First-principles data

formula	space group	case	method	result	experiment
ordered AlP0.5As0.5	P-4m2, #115	-	HSE06	calculated lowest direct band-gap energy E_dir 2.145 eV	-
Hf2PtNiGe2	R3m	on the lattice of Ti2PtNiGe2	HSE06	calculated lowest direct band-gap energy E_dir 1.845 eV	-
Zr2PbGeS6Se2	Cm	+0.5% biaxial strain in the (100) plane	HSE06+D3(BJ)	calculated lowest direct band-gap energy E_dir 1.337 eV	-
InGaAl2N4	P-42m	+0.8% biaxial strain in the (110) plane	GLLB-SC	calculated lowest direct band-gap energy E_dir 3.132 eV	-
Cd6SeTe5	P-4m2	-	B3PW91	calculated lowest direct band-gap energy E_dir 1.787 eV	-
K2ThCu2S4	C2/m	+1% biaxial strain in the (100) plane	HSE06	calculated lowest direct band-gap energy E_dir 2.047 eV	unstrained K2ThCu2S4 (C2/m): band gap 2.17 eV (optical measurement)
PbAs2Te4	R-3m, #166	-	HSE06	calculated lowest direct band-gap energy E_dir 0.903 eV	-
RbCsAg3AuSb2	Cm	-	HISS+SOC	calculated lowest direct band-gap energy E_dir 1.551 eV	-
LaScIn2O6	R-3, #148	-1.6% uniaxial strain along [11-20]	PBEsol0	calculated lowest direct band-gap energy E_dir 5.183 eV	-
trigonal AgC2N3	P3121	+3% uniaxial strain along [1-100]	HSE06	calculated lowest direct band-gap energy E_dir 4.705 eV	-
InGaZnO4	R3m, #160	-	GW (G0W0@r2SCAN)	calculated lowest direct band-gap energy E_dir 3.160 eV	InGaZnO4 (R-3m): band gap 3.27 eV (powder, optical gap)
ordered Cd0.2Hg0.8Se0.6Te0.4	Imm2, #44	+1.6% biaxial strain in the (001) plane, other dimensions held	B3PW91	calculated lowest direct band-gap energy E_dir 0.419 eV	-
LaVO4	I41/a	on the lattice of LaTaO4	PBEsol	calculated lowest direct band-gap energy E_dir 3.119 eV	-
Rb2ZrCl2Br4	C2/m, #12	-2% uniaxial strain along [010]	r²SCAN	calculated lowest direct band-gap energy E_dir 3.221 eV	-
Ba4RhAsBrCl	P2/m	+1% uniaxial strain along [010]	PBEsol0	calculated lowest direct band-gap energy E_dir 2.071 eV	-
Mg4ZnO5	I4/m	-	mTASK	calculated lowest direct band-gap energy E_dir 6.190 eV	-
Ti3Pt3Ge2C	I-4m2, #119	-	HSE06	calculated lowest direct band-gap energy E_dir 1.360 eV	-
O	Cmcm, #63	-	BLYP+D3(BJ)	calculated lowest direct band-gap energy E_dir 0.976 eV	-
ordered Cs0.5Rb0.5HI2	I422, #97	-	HSE06	calculated lowest direct band-gap energy E_dir 4.739 eV; Hill shear modulus 3.82 GPa; Hill-averaged Young's modulus 9.85 GPa; c11 13.53 GPa; c12 8.13 GPa; c13 4.54 GPa	-
Ca4H6BrCl	C2/m, #12	+1.5% biaxial strain in the (010) plane	DD-RSH-CAM	calculated lowest direct band-gap energy E_dir 3.600 eV	-
SrCuTeF	P4/nmm, #129	-2.4% uniaxial strain along [100]	PBEsol	calculated lowest direct band-gap energy E_dir 1.394 eV	-
ordered Ba0.5Ca0.5O	P4/mmm, #123	-	evGW0@r2SCAN	calculated lowest direct band-gap energy E_dir 4.325 eV	-
NaLaTi2O6	C2/m	-	PBEsol	calculated lowest direct band-gap energy E_dir 3.597 eV	-
Ba2AlTaO6	Fm-3m, #225	-	OFR2	calculated lowest direct band-gap energy E_dir 3.687 eV	-